Calculated properties

PET-OMAD-S (machine-learned potential) predicts that Lu2Si2O7 (C2/m) has a volume of 12.7 Å³ per atom. In experiments on it, the volume is 12.51 Å³/atom (293 K, diffraction).